Calculated properties

At the PET-OMat-S (machine-learned potential) level, Fe1 Si2 Ta2 in P4/mbm, No. 127 (at 6 gigapascals) shows an atomic volume of 13.9 Å³/atom.
At the r2SCAN level, Al10 Ta1 Ti1 in R-3, No. 148 (biaxially strained by -1.5% in the (11-20) plane) shows an atomic volume of 15.6 Å³/atom.
As measured, Sb1 Se1 U1 (P4/nmm) has a volume of 25.20 Å³/atom (diffraction). At the PBEsol level, Sb1 Se1 U1 in P4/nmm, No. 129 shows an atomic volume of 23.6 Å³/atom.
At the r2SCAN level, Al4 Ga1 N5 in I4/m, No. 87 ([100] axis strained uniaxially by -3%) shows an atomic volume of 8.3 Å³/atom.
At the r2SCAN level, In2 Se8 Zn5 in I-4m2, No. 119 (keeping the Zn5In2S8 lattice) shows a calculated band gap of 1.83 eV.
At the SOGGA level, Al1 Hg1 Zr2 in P4/mmm, No. 123 shows an atomic volume of 19.4 Å³/atom.
According to LDA, Al4 Cr1 in I4/m, No. 87 (spin polarisation off) (remark: doubtful: it includes the strain energy of another functional's geometry) has an energy relative to the FM-initialized state of -1.61 meV per Cr atom.
At the PET-OMat-S (machine-learned potential) level, Au1 Fe2 Zr3 in P4/mmm, No. 123 shows an elastic stiffness coefficient c44 of 33.26 GPa, a Poisson's ratio (Voigt–Reuss–Hill average) of 0.370, a polycrystalline longitudinal elastic wave velocity vl of 4.422 km s⁻¹, an isotropic aggregate VS of 2.009 km s⁻¹ and an elastic Debye temperature θD of 260.3 K.